Q: What does band alignment in G0W0 (on r2SCAN's bands) give for the ordered Cd<sub>0.2</sub>Zn<sub>0.8</sub>Se (1110) surface (I-4m2, tetragonal)?
A: The ionization energy (G0W0) is 6.83 eV and the G0W0 electron affinity of the most stable surface is 4.40 eV.

Q: What does r2SCAN give for the Ba<sub>2</sub>Ru<sub>3</sub>O<sub>10</sub> (001) surface (C2/m, monoclinic)?
A: The E<sub>ads</sub>(H) from r2SCAN is -1.684 eV.

Q: What does r2SCAN+rVV10 give for LuBeGe (P-6m2)?
A: The E<sub>form</sub> is -0.7 eV per atom.

Q: What does r2SCAN give for the eta-carbide Mo<sub>4</sub>Co<sub>2</sub>C (111) surface?
A: The surface energy γ is 2.6 J/m^2.

Task: estimate the the study of adsorption in HSE06+D4 (starting from r2SCAN's structures) result for the Hf<sub>2</sub>GaSb<sub>3</sub> (001) surface (P-4m2, tetragonal) (slab: large).
Answer: energy change on hydrogen adsorption using the HSE06 hybrid functional with Grimme's D4 dispersion -0.05 eV

Task: estimate the r2SCAN result for the Hf<sub>15</sub>HgC<sub>8</sub>N<sub>8</sub> (01-1) surface (P1, triclinic).
Answer: surface energy γ 2.1 J/m^2

Task: estimate the r2SCAN result for Zr<sub>3</sub>Ru (I-42m, tetragonal).
Answer: cell volume per atom 21 Å³ per atom

Q: What does r2SCAN+rVV10 give for LiIn<sub>2</sub>AsSe<sub>2</sub> (I-4m2, tetragonal)?
A: The bulk elastic modulus is 42 GPa.

Q: What does r2SCAN+rVV10 give for Hf<sub>3</sub>ZnO (Cmcm, orthorhombic)?
A: The modulus of rigidity is 92 GPa and the modulus of elasticity is 232 GPa.

Q: What does r2SCAN+rVV10 give for KPrSe2 (R-3m)?
A: The E<sub>form</sub> is -2.0 eV per atom.

Task: estimate the HSE06 result for Li<sub>3</sub>Cd<sub>2</sub>SbO<sub>6</sub> (C2/m, monoclinic).
Answer: calculated direct gap E<sub>g</sub>^dir 3.81 eV

Task: estimate the r2SCAN result for the ScFeGe (11-21) surface (P-62m, hexagonal).
Answer: surface energy γ 1.6 J/m^2

Q: What does r2SCAN give for the ThRh<sub>3</sub>As<sub>2</sub> (10-1) surface (C2/m, monoclinic)?
A: The surface energy γ is 1.4 J/m^2.

Task: estimate the r2SCAN result for PbSi7 (P-43m).
Answer: bulk elastic modulus 82 GPa

Task: estimate the r2SCAN result for the (100) surface of gamma-ZrH (P42/mmc).
Answer: surface energy γ 1.9 J/m^2

Q: What does r2SCAN+U give for cochromite (cobalt(II) chromite)?
A: The cell volume per atom is 10 Å³ per atom.
When it is measured, the volume is 10.34 Å³/atom (diffraction).

Q: What does r2SCAN+rVV10 give for the Ta<sub>3</sub>Se<sub>4</sub> (21-30) surface (P6<sub>3</sub>/m, hexagonal)?
A: The surface energy γ is 1.0 J/m^2.

Q: What does HSE06+D3 give for Sn<sub>2</sub>Te<sub>3</sub> (R-3m, rhombohedral)?
A: The total magnetic moment per atom is 0.0 μB per atom.

Task: estimate the r2SCAN+rVV10 result for the S<sub>i</sub> defect in ordered CdTe<sub>0.5</sub>Se<sub>0.5</sub> (P-4m2, tetragonal).
Answer: interstitial sulfur binding energy -0.88 eV, volume occupied by a single inserted S atom 24.2 Å³ and change in the cell's net magnetic moment due to a single sulfur interstitial 0.00 μB

Q: What does r2SCAN give for BaMn<sub>3</sub>O<sub>6</sub> (Pnma, orthorhombic)?
A: The maximum magnetic moment on an individual atom is 3.16 μB, the volume magnetization μ<sub>0M</sub> is 0.00 T and the energy of the lowest non-ferromagnetic order relative to the ferromagnetic state is -58 meV per magnetic atom.

Q: What does r2SCAN give for Ni4Al (P4/mmm)?
A: The total magnetic moment per atom is 0.3 μB per atom.

Task: estimate the HSE06+D3 result for AgIn3As2S2 (P-4m2).
Answer: calculated E<sub>g</sub> 0.8 eV

Task: estimate the r2SCAN+rVV10 result for Bi3GeS6 (R-3).
Answer: E<sub>form</sub> -0.3 eV per atom

Q: What does r2SCAN give for Sc<sub>4</sub>Se<sub>3</sub>S<sub>2</sub> (C2/m, monoclinic)?
A: The elongation of the crystal's equilibrium form is 1.04, the flatness of the Wulff construction is 1.066, the area fraction of the dominant facet family in the Wulff shape is 62 %, the weighted surface energy of the Wulff shape is 0.51 J/m^2, the formation energy of a 5 nm nanoparticle is -1.926 eV per atom and the sphericity of the equilibrium crystal shape is 0.83.